DFT results

rVV10 gives orthorhombic C<sub>2</sub>H<sub>6</sub>Cl<sub>5</sub>SeTa [Cmc2<sub>1</sub>] (-1% (001) biaxial strain) a hole eff. mass (directional harmonic avg.) of 3.272 m0, a total energy per atom referenced to zero strain of 0.263 meV per atom and an avg. in-plane stress (+ = tension) of -0.248 GPa.

PBEsol gives cubic MgNi<sub>2</sub> [Fd-3m] a K<sub>0</sub> of 141 GPa.

MS-B86bl predicts that orthorhombic Ag<sub>3</sub>Cu [Pmmn] has a density of states within about 0.2 eV of the Fermi energy of 0.301 states/eV per atom.

MS2 predicts that Te [P3121] has a calculated lowest direct band-gap energy E<sub>dir</sub> of 0.688 eV. In experiments on it, the band gap is 0.32 eV (300 K, direct).

r2SCAN predicts that monoclinic Cs<sub>2</sub>SrZn<sub>2</sub>S<sub>4</sub> [C2/m] has a K<sub>0</sub> of 29 GPa.

r2SCAN gives Pb2Cd2SnSe5 [P-1] an atomic volume of 26.4 A^3/atom.

PBEsol predicts that tetragonal Pu<sub>2</sub>Rh<sub>2</sub>In [P4/mbm] (ε_[100] = +0.8%, uniaxial) has an atomic volume of 20.2 A^3/atom.

HSE06 gives cubic Rb<sub>2</sub>LiAlH<sub>6</sub> [Fm-3m] a calculated lowest direct band-gap energy E<sub>dir</sub> of 3.790 eV and a hole eff. mass (directional harmonic avg.) of 0.654 m0.

r2SCAN gives K5PtCuO2 [P4/mmm] a mass density of 3.124 g/cm³, an average distance from each atom to its closest neighbor of 2.563 Å, a lattice parameter a of 5.307 Å, a c lattice constant of 9.173 Å and an average distance from the Cu site to its 12 nearest neighbors of 3.765 Å.

PBEsol gives NbPtAg3Pd [C2/m] a density of states within about 0.4 eV of the Fermi energy of 0.667 states/eV per atom and an energy difference ΔE with respect to the Pm ordered configuration of 10.44 meV per atom.

PBEsol predicts that trigonal ZnSnCl<sub>6</sub> [P3] has a hole eff. mass (directional harmonic avg.) of 1.702 m0 and an energy difference ΔE with respect to the R-3 ordered configuration of 12.24 meV per atom.

PBEsol predicts that rhombohedral perovskite lanthanum orthochromite has a ΔH<sub>f</sub> of -2.90 eV per atom. In the lab, LaCrO3 (Pnma) shows a formation enthalpy of -1536 kJ/mol (298.15 K, from solid-state cell emf measured at 875-1175 K).

PBEsol gives MgCu2O3 [Pmmn] (+4.5% shear strain between [001] and [010]) a density of states within about 0.4 eV of the Fermi energy of 0.359 states/eV per atom, a total energy per atom referenced to zero strain of 2.127 meV per atom and a stress in shear of 1.535 GPa.

LDA gives SnSSe [Ima2] (Ima2 order with 71% unlike pairs) an atomic volume of 29.1 A^3/atom.

r2SCAN+rVV10 gives monoclinic NiTa<sub>2</sub>Se<sub>6</sub> [C2/m] (pressurized to 2 GPa) an atomic volume of 20.8 A^3/atom.

PBEsol gives rhombohedral ZnInAsSe [R3m] (+4.5% (0001) biaxial strain) a strong-absorption edge at α = 10 × 10⁴ cm⁻¹ of 1.591 eV, an optical reflectivity at a wavelength of 589 nm of 37.64 %, a 589 nm refractive index of 3.861, an extinction coefficient k at 589 nm of 1.067, a 193 nm refractive index of 1.345 and an extinction coefficient k at 193 nm of 2.198.

r2SCAN gives a sheet of AgF (+1% biaxial strain in its plane) an electron affinity (EA) of 5.24 eV.

r2SCAN gives V3WCN2 [Imm2, no. 44] (-1.2% biaxial strain in the (010) plane) an atomic volume of 9.8 A^3/atom.

r2SCAN gives cubic Pb<sub>7</sub>SnTe<sub>8</sub> [Fm-3m] a K<sub>0</sub> of 42 GPa.

PBEsol predicts that monoclinic Pb<sub>2</sub>GeF<sub>8</sub> [C2/m] has an atomic volume of 15.5 A^3/atom.

PBEsol predicts that VPtAl [P63/mmc] (spins alternating (10-10) planes) has an atomic volume of 14.1 A^3/atom.

LDA gives cubic TaFe [Pm-3m] (parallel spin alignment) a net magnetic moment μ of 0.42 μ_B/atom.

r2SCAN predicts that tetragonal Mn<sub>3</sub>Rh [P-4m2] ([001]–[110] shear strain: +1.8%) has a net magnetic moment μ of 0.00 μ_B/atom.

rev-vdW-DF2 predicts that monoclinic NbWSe<sub>5</sub> [P2<sub>1</sub>/m] has a mass density of 7.325 g/cm³, an average distance from each atom to its closest neighbor of 2.534 Å, a lattice parameter a of 9.406 Å, a unit-cell edge length b of 3.439 Å, a c lattice constant of 10.26 Å and a lattice angle β of the conventional cell of 113.4 °.

r2SCAN predicts that Pt2Cu3Au3 [P2/m] (P2/m order with 67% unlike pairs) has a density of states within about 0.2 eV of the Fermi energy of 0.332 states/eV per atom.

HSE06+D3 predicts that orthorhombic elemental fluorine [Cmce] (pressurized to 4 GPa) has an atomic volume of 11.9 A^3/atom.

r2SCAN predicts that alpha-Sr2VO4 [I4/mmm] (+1.5% biaxial strain in the (001) plane) has a net magnetic moment μ of 0.14 μ_B/atom.

rVV10 gives triclinic C<sub>7</sub>H<sub>9</sub>NO<sub>2</sub>S [P1] (pressurized to 2 GPa) (remark: doubtful: the cell isn't fully relaxed) a calculated lowest direct band-gap energy E<sub>dir</sub> of 3.775 eV.

PET-OMAD-S (machine-learned potential) predicts that orthorhombic CdZn<sub>4</sub>S<sub>3</sub>Te<sub>2</sub> [Imm2] (remark: without LO-TO splitting) has a highest Γ-point phonon frequency of 295 cm^-1.

HSE06 gives rhombohedral Nb<sub>2</sub>Co<sub>3</sub>Zn<sub>2</sub> [R-3m] (ferromagnetically ordered) a calculated energy gap of 0.00 eV.

HSE06 gives orthorhombic Fe<sub>2</sub>Co<sub>2</sub>Pd<sub>4</sub>As<sub>3</sub>P [Fmm2] ([010]–[001] shear strain: +3.6%) a calculated energy gap of 0.00 eV.

HSE06 predicts that tetragonal CdZn<sub>2</sub>HgS<sub>4</sub> [I-4] (fixed CdZn<sub>2</sub>HgSe<sub>4</sub> cell) has an average distance from each atom to its closest neighbor of 2.520 Å and an average distance from the S site to its 4 nearest neighbors of 2.569 Å.